Calculated properties

When NaBa4CuO4(CO3)2 (I-42m) is calculated with r²SCAN, the bulk/shear modulus ratio is 2.19, the longitudinal sound velocity is 4.87 km/s, the S-wave velocity VS is 2.59 km/s, the average sound velocity is 2.90 km/s, the θ_Debye is 353 K and the theoretical minimum κL is 0.94 W/mK.
We ran r²SCAN on TaMnB (P-62m) (remark: metallic, and in good metals electrons carry most of the heat) and found that its bulk/shear modulus ratio is 1.42, its longitudinal sound velocity is 6.89 km/s, its S-wave velocity VS is 4.15 km/s, its average sound velocity is 4.59 km/s, its θ_Debye is 616 K and its theoretical minimum κL is 1.7 W/mK.
We ran r2SCAN+rVV10 on MgSnAsP (Cc) and found that its bulk/shear modulus ratio is 2.23, its longitudinal sound velocity is 4.89 km/s, its S-wave velocity VS is 2.59 km/s, its average sound velocity is 2.90 km/s, its θ_Debye is 291 K and its theoretical minimum κL is 0.64 W/mK.
We ran r²SCAN on Er5Au2Sb (I4/mcm) (remark: metallic, and in good metals electrons carry most of the heat) and found that its bulk/shear modulus ratio is 2.54, its longitudinal sound velocity is 3.20 km/s, its S-wave velocity VS is 1.62 km/s, its average sound velocity is 1.82 km/s, its θ_Debye is 184 K and its theoretical minimum κL is 0.41 W/mK.
When ScHf2Fe4Si4 (C2/m) is calculated with r²SCAN (remark: metallic, and in good metals electrons carry most of the heat), the bulk/shear modulus ratio is 1.44, the longitudinal sound velocity is 6.07 km/s, the S-wave velocity VS is 3.65 km/s, the average sound velocity is 4.03 km/s, the θ_Debye is 491 K and the theoretical minimum κL is 1.2 W/mK.
When half-Heusler ScAuSn (F-43m) is calculated with r²SCAN, the bulk/shear modulus ratio is 1.97, the longitudinal sound velocity is 4.36 km/s, the S-wave velocity VS is 2.40 km/s, the average sound velocity is 2.68 km/s, the θ_Debye is 282 K and the theoretical minimum κL is 0.64 W/mK. When it is measured, the mean speed of sound is 2.906 km/s (polycrystal).
When telluronevskite (Bi3TeSe2) is calculated with r2SCAN+rVV10 (remark: metallic, and in good metals electrons carry most of the heat), the bulk/shear modulus ratio is 1.84, the longitudinal sound velocity is 2.73 km/s, the S-wave velocity VS is 1.53 km/s, the average sound velocity is 1.70 km/s, the θ_Debye is 160 K and the theoretical minimum κL is 0.32 W/mK.
When C8H24Cl2CuN4O8 (P-1) is calculated with r2SCAN+rVV10, the bulk/shear modulus ratio is 2.26, the longitudinal sound velocity is 3.66 km/s, the S-wave velocity VS is 1.93 km/s, the average sound velocity is 2.16 km/s, the θ_Debye is 316 K and the theoretical minimum κL is 1.0 W/mK.
When Sc2Ni3Rh (R-3m) is calculated with r²SCAN (remark: metallic, and in good metals electrons carry most of the heat), the bulk/shear modulus ratio is 2.67, the longitudinal sound velocity is 5.83 km/s, the S-wave velocity VS is 2.92 km/s, the average sound velocity is 3.27 km/s, the θ_Debye is 403 K and the theoretical minimum κL is 1.1 W/mK.
We ran r2SCAN+rVV10 on C14H14N4O4 (P-1) and found that its bulk/shear modulus ratio is 2.03, its longitudinal sound velocity is 4.57 km/s, its S-wave velocity VS is 2.49 km/s, its average sound velocity is 2.78 km/s, its θ_Debye is 398 K and its theoretical minimum κL is 1.2 W/mK.
We ran r²SCAN on Ag8OF6 (R-3) and found that its bulk/shear modulus ratio is 13.6, its longitudinal sound velocity is 3.40 km/s, its S-wave velocity VS is 0.88 km/s, its average sound velocity is 1.00 km/s, its θ_Debye is 121 K and its theoretical minimum κL is 0.47 W/mK.
When Ni6InBi (P4/mmm) is calculated with r²SCAN (remark: metallic, and in good metals electrons carry most of the heat), the bulk/shear modulus ratio is 2.36, the longitudinal sound velocity is 4.95 km/s, the S-wave velocity VS is 2.58 km/s, the average sound velocity is 2.88 km/s, the θ_Debye is 365 K and the theoretical minimum κL is 1.0 W/mK.
We ran r²SCAN on CdSnF6 (R-3) and found that its bulk/shear modulus ratio is 1.08, its longitudinal sound velocity is 2.86 km/s, its S-wave velocity VS is 1.84 km/s, its average sound velocity is 2.02 km/s, its θ_Debye is 244 K and its theoretical minimum κL is 0.60 W/mK.
We ran r2SCAN+U on SrMn2CrF8 (Cmmm) and found that its bulk/shear modulus ratio is 3.57, its longitudinal sound velocity is 5.17 km/s, its S-wave velocity VS is 2.34 km/s, its average sound velocity is 2.63 km/s, its θ_Debye is 320 K and its theoretical minimum κL is 0.91 W/mK.
When CrBO3 (R-3c) is calculated with r2SCAN+U, the bulk/shear modulus ratio is 1.71, the longitudinal sound velocity is 9.49 km/s, the S-wave velocity VS is 5.44 km/s, the average sound velocity is 6.04 km/s, the θ_Debye is 875 K and the theoretical minimum κL is 2.7 W/mK.
When C8H32N4O16P4 (P-1) is calculated with r2SCAN+rVV10, the bulk/shear modulus ratio is 2.30, the longitudinal sound velocity is 4.02 km/s, the S-wave velocity VS is 2.11 km/s, the average sound velocity is 2.36 km/s, the θ_Debye is 344 K and the theoretical minimum κL is 1.1 W/mK.
We ran r²SCAN on GdPdP (P63/mmc) (remark: metallic, and in good metals electrons carry most of the heat) and found that its bulk/shear modulus ratio is 2.44, its longitudinal sound velocity is 4.68 km/s, its S-wave velocity VS is 2.41 km/s, its average sound velocity is 2.70 km/s, its θ_Debye is 300 K and its theoretical minimum κL is 0.74 W/mK.
We ran r2SCAN+rVV10 on C12H11IN2S (Cc) and found that its bulk/shear modulus ratio is 2.62, its longitudinal sound velocity is 3.04 km/s, its S-wave velocity VS is 1.53 km/s, its average sound velocity is 1.72 km/s, its θ_Debye is 228 K and its theoretical minimum κL is 0.68 W/mK.
We ran r²SCAN on GeTe2O6 (C2/c) and found that its bulk/shear modulus ratio is 1.30, its longitudinal sound velocity is 2.70 km/s, its S-wave velocity VS is 1.66 km/s, its average sound velocity is 1.83 km/s, its θ_Debye is 198 K and its theoretical minimum κL is 0.44 W/mK.
We ran r²SCAN on SrCoC (P21/c) (remark: metallic, and in good metals electrons carry most of the heat) and found that its bulk/shear modulus ratio is 2.02, its longitudinal sound velocity is 5.18 km/s, its S-wave velocity VS is 2.83 km/s, its average sound velocity is 3.15 km/s, its θ_Debye is 373 K and its theoretical minimum κL is 0.95 W/mK.
When ZnGa2S4 (P-42m) is calculated with r²SCAN, the bulk/shear modulus ratio is 1.67, the longitudinal sound velocity is 5.24 km/s, the S-wave velocity VS is 3.02 km/s, the average sound velocity is 3.36 km/s, the θ_Debye is 364 K and the theoretical minimum κL is 0.83 W/mK.
We ran r2SCAN+U on MnGaRhO6 (P42nm) and found that its bulk/shear modulus ratio is 2.16, its longitudinal sound velocity is 7.85 km/s, its S-wave velocity VS is 4.20 km/s, its average sound velocity is 4.69 km/s, its θ_Debye is 651 K and its theoretical minimum κL is 2.0 W/mK.
When Y2MgIr4Ga3 (P-4m2) is calculated with r²SCAN (remark: metallic, and in good metals electrons carry most of the heat), the bulk/shear modulus ratio is 5.33, the longitudinal sound velocity is 4.02 km/s, the S-wave velocity VS is 1.56 km/s, the average sound velocity is 1.77 km/s, the θ_Debye is 200 K and the theoretical minimum κL is 0.57 W/mK.
We ran r²SCAN on VCrIrPt (Pmmm) (remark: metallic, and in good metals electrons carry most of the heat) and found that its bulk/shear modulus ratio is 1.69, its longitudinal sound velocity is 5.26 km/s, its S-wave velocity VS is 3.03 km/s, its average sound velocity is 3.36 km/s, its θ_Debye is 416 K and its theoretical minimum κL is 1.1 W/mK.
We ran r²SCAN on TeO3 (Pnma) and found that its bulk/shear modulus ratio is 1.04, its longitudinal sound velocity is 6.59 km/s, its S-wave velocity VS is 4.28 km/s, its average sound velocity is 4.69 km/s, its θ_Debye is 614 K and its theoretical minimum κL is 1.6 W/mK.
We ran r²SCAN on Y2Ti3O9 (Pnma) and found that its bulk/shear modulus ratio is 1.82, its longitudinal sound velocity is 8.22 km/s, its S-wave velocity VS is 4.63 km/s, its average sound velocity is 5.15 km/s, its θ_Debye is 675 K and its theoretical minimum κL is 1.9 W/mK.
We ran r²SCAN on ordered BiGa0.5Al0.5O3 (P21/c) and found that its bulk/shear modulus ratio is 2.11, its longitudinal sound velocity is 5.83 km/s, its S-wave velocity VS is 3.14 km/s, its average sound velocity is 3.51 km/s, its θ_Debye is 466 K and its theoretical minimum κL is 1.3 W/mK.
We ran r²SCAN on CaRu2GaC (Cmcm) (remark: metallic, and in good metals electrons carry most of the heat) and found that its bulk/shear modulus ratio is 2.91, its longitudinal sound velocity is 5.59 km/s, its S-wave velocity VS is 2.71 km/s, its average sound velocity is 3.05 km/s, its θ_Debye is 362 K and its theoretical minimum κL is 0.97 W/mK.
We ran r2SCAN+rVV10 on Rb2Sb4S7 (P-1) and found that its bulk/shear modulus ratio is 2.76, its longitudinal sound velocity is 2.70 km/s, its S-wave velocity VS is 1.34 km/s, its average sound velocity is 1.50 km/s, its θ_Debye is 143 K and its theoretical minimum κL is 0.31 W/mK.
We ran r²SCAN on BaCu2Si3 (Cmcm) (remark: metallic, and in good metals electrons carry most of the heat) and found that its bulk/shear modulus ratio is 1.65, its longitudinal sound velocity is 5.36 km/s, its S-wave velocity VS is 3.11 km/s, its average sound velocity is 3.45 km/s, its θ_Debye is 385 K and its theoretical minimum κL is 0.90 W/mK.
We ran r2SCAN+rVV10 on CsTeSe3 (P21/c) and found that its bulk/shear modulus ratio is 2.07, its longitudinal sound velocity is 2.49 km/s, its S-wave velocity VS is 1.35 km/s, its average sound velocity is 1.51 km/s, its θ_Debye is 139 K and its theoretical minimum κL is 0.28 W/mK.
We ran r2SCAN+rVV10 on BaIrGe (P4/nmm) (remark: metallic, and in good metals electrons carry most of the heat) and found that its bulk/shear modulus ratio is 1.49, its longitudinal sound velocity is 2.85 km/s, its S-wave velocity VS is 1.70 km/s, its average sound velocity is 1.88 km/s, its θ_Debye is 184 K and its theoretical minimum κL is 0.37 W/mK.